{"compound": "B-Ta2O5 (001)", "system": "5.4 Å thin film", "experimental value": "bulk Ta2O5 (Amm2): band gap = 4.0 eV (powder, diffuse reflectance)", "method": "HSE06", "calculated lowest direct band-gap energy E_dir [eV]": 4.110}
{"compound": "CsMgBr3 (cesium magnesium bromide)", "space_group": "#194", "method": "evGW0@r2SCAN", "calculated lowest direct band-gap energy E_dir [eV]": 6.798}
{"compound": "BiSF", "space_group": "P63mc", "method": "HISS", "calculated lowest direct band-gap energy E_dir [eV]": 2.926}
{"compound": "AlP3", "space_group": "R-3m", "system": "(11-20) surface, 10.6 Å film", "method": "HSE12", "calculated lowest direct band-gap energy E_dir [eV]": 0.777}
{"compound": "Na3Sr2CaSb2Bi (010)", "space_group": "#38", "system": "7.0 Å thin film", "method": "HSE06", "calculated lowest direct band-gap energy E_dir [eV]": 0.648}
{"compound": "SnGe3", "space_group": "I-42d", "system": "(110) surface, 10.4 Å film, hydrogen-capped", "method": "mBEEF", "calculated lowest direct band-gap energy E_dir [eV]": 1.066}
{"compound": "RbSnInCl6 (rubidium tin indium chloride)", "space_group": "#149", "method": "HISS", "calculated lowest direct band-gap energy E_dir [eV]": 4.496}
{"compound": "ordered GaSe0.5S0.5", "space_group": "#6", "system": "two-dimensional crystal, 1 layer thick", "method": "TASK", "calculated lowest direct band-gap energy E_dir [eV]": 3.353}
{"compound": "CsKAgSb (cesium potassium silver antimonide)", "space_group": "#40", "system": "(110) surface plane, 12.8 Å thin film", "method": "MS-B86bl", "remark": "doubtful: the gap is so narrow that the bands may be crossed or inverted", "calculated lowest direct band-gap energy E_dir [eV]": 0.091}
{"compound": "TlCl (thallium chloride)", "space_group": "#225", "system": "(001) surface plane, 9.5 Å thin film", "experimental value": "bulk TlCl (Pm-3m): smallest direct gap = 3.42 eV", "method": "HSE06", "calculated lowest direct band-gap energy E_dir [eV]": 3.711}
{"compound": "Ti2SnO6 (titanium tin oxide)", "space_group": "#162", "system": "(11-20) surface plane, 10.0 Å thin film", "method": "HSE06", "calculated lowest direct band-gap energy E_dir [eV]": 4.018}
{"compound": "YNbN2 (yttrium niobium nitride)", "space_group": "#62", "system": "(100) surface plane, 5.6 Å thin film", "method": "HSE06", "calculated lowest direct band-gap energy E_dir [eV]": 0.574}
{"compound": "CdZnO2", "space_group": "Pna21", "system": "(010) surface, 13.7 Å film", "method": "HSE06", "calculated lowest direct band-gap energy E_dir [eV]": 1.955}
{"compound": "CdZn3Se2Te2 (010)", "space_group": "#8", "system": "8.4 Å thin film", "method": "r2SCAN+D3(BJ)", "calculated lowest direct band-gap energy E_dir [eV]": 2.279}
{"compound": "LaNiSb (lanthanum nickel antimonide)", "space_group": "#194", "system": "(11-20) surface plane, 6.5 Å thin film", "method": "HSE06", "remark": "doubtful: the run may have ended in a false, metastable or unconverged electronic or spin state", "calculated lowest direct band-gap energy E_dir [eV]": 0.532}
{"compound": "Pb3CdSeTe3", "space_group": "#8", "method": "HISS", "calculated lowest direct band-gap energy E_dir [eV]": 1.388, "harmonic average of the effective mass of holes over crystal directions [m_e]": 0.261}
{"compound": "Pb2SnSeTe2", "space_group": "P3m1", "method": "MS0", "calculated lowest direct band-gap energy E_dir [eV]": 0.393}
{"compound": "GaAl3P2As2 (11-20)", "space_group": "#156", "system": "9.8 Å thin film", "method": "LDA", "calculated lowest direct band-gap energy E_dir [eV]": 1.599}
{"compound": "PbTi2O5 (lead titanium oxide)", "space_group": "#59", "system": "(100) surface plane, 9.3 Å thin film", "method": "WC", "calculated lowest direct band-gap energy E_dir [eV]": 2.689}
{"compound": "Ga2AsBi", "space_group": "I-42d", "system": "(110) surface, 19.1 Å film", "method": "HSE06", "calculated lowest direct band-gap energy E_dir [eV]": 0.662}
{"compound": "Ge3SiC", "space_group": "#8", "method": "HSE06", "remark": "doubtful", "calculated lowest direct band-gap energy E_dir [eV]": 0.671}
{"compound": "W2Se3Te", "space_group": "P2/m", "system": "sheet, 2 layers", "method": "TASK", "calculated lowest direct band-gap energy E_dir [eV]": 1.597}
{"compound": "AgTaO3", "space_group": "P4/mbm", "system": "(100) surface, 5.5 Å film", "method": "GW (G0W0 from r2SCAN)", "calculated lowest direct band-gap energy E_dir [eV]": 4.977}
{"compound": "KAcSeTe (11-20)", "space_group": "#160", "system": "7.0 Å thin film", "method": "HSE12", "calculated lowest direct band-gap energy E_dir [eV]": 2.493}
{"compound": "Al4N2PAs (11-20)", "space_group": "#156", "system": "3.5 Å thin film", "method": "HSE06", "calculated lowest direct band-gap energy E_dir [eV]": 3.474}
{"compound": "SrAgP (strontium silver phosphide)", "space_group": "#194", "system": "(11-20) surface plane, 6.5 Å thin film", "method": "HSE06", "calculated lowest direct band-gap energy E_dir [eV]": 0.673}
{"compound": "tetragonal CsAuBr3 perovskite", "experimental value": "band gap = 1.6 eV (optical measurement)", "method": "WC", "calculated lowest direct band-gap energy E_dir [eV]": 0.579}
{"compound": "MgY2Te4 (magnesium yttrium telluride)", "space_group": "#12", "method": "r2SCAN", "calculated lowest direct band-gap energy E_dir [eV]": 1.432}
{"compound": "KAuBr3 (potassium gold bromide)", "system": "(100)-oriented slab, thickness ≈ 11 Å, indices referred to the ordered cell", "method": "HSE06", "calculated lowest direct band-gap energy E_dir [eV]": 0.887}
{"compound": "ZnAlAsS (11-20)", "space_group": "#160", "system": "3.9 Å thin film", "method": "HISS", "calculated lowest direct band-gap energy E_dir [eV]": 3.747}
{"compound": "Li2SrGeS4 (100)", "space_group": "#121", "system": "6.5 Å thin film", "experimental value": "bulk Li2SrGeS4 (I-42m): band gap = 3.75 eV (powder, optical absorption edge)", "method": "r2SCAN", "calculated lowest direct band-gap energy E_dir [eV]": 3.264}
{"compound": "Ca2H3Br", "space_group": "P-3m1", "system": "(11-20) surface, 11.6 Å film", "method": "SCAN", "calculated lowest direct band-gap energy E_dir [eV]": 2.571}